DFT results

Formula & Symmetry & System & Theory & Remark & Result & experiment \\
\hline
Pt2NiCuAl5 & P3m1 & +1.5% uniaxial strain along [0001] & revTPSS & - & volume per atom 16.2 Å³ per atom & - \\
hcp Fe & P63/mmc & - & MEAM (force field) & - & c$_{44}$ 44.19 GPa; ν$_H$ 0.377; polycrystalline longitudinal sound velocity 5.473 km s⁻¹; polycrystalline shear wave velocity 2.436 km s⁻¹; Debye characteristic temperature from elastic data 359.8 K & Fe (Im-3m): Poisson's ratio 0.293 (293 K), longitudinal speed of sound 5950 m/s (293 K), transverse speed of sound 3.24 km/s (polycrystal, 295 K); Fe (phase not stated): Debye temperature 453 K (calorimetric, average over temperature range) \\
ScBSF4 & F-43m & - & GGA-PBEsol & - & density 3.434 g cm⁻³; mean nearest-neighbor separation 1.813 Å; unit-cell edge length a 6.817 Å; Sc-site bond length averaged over the 16 nearest neighbours 2.867 Å & - \\
tetragonal yttrium orthoniobate & P$\bar{4}$m2, No. 115 & P = 6 GPa & revTPSS & doubtful & electron band mass 0.57 m_e & - \\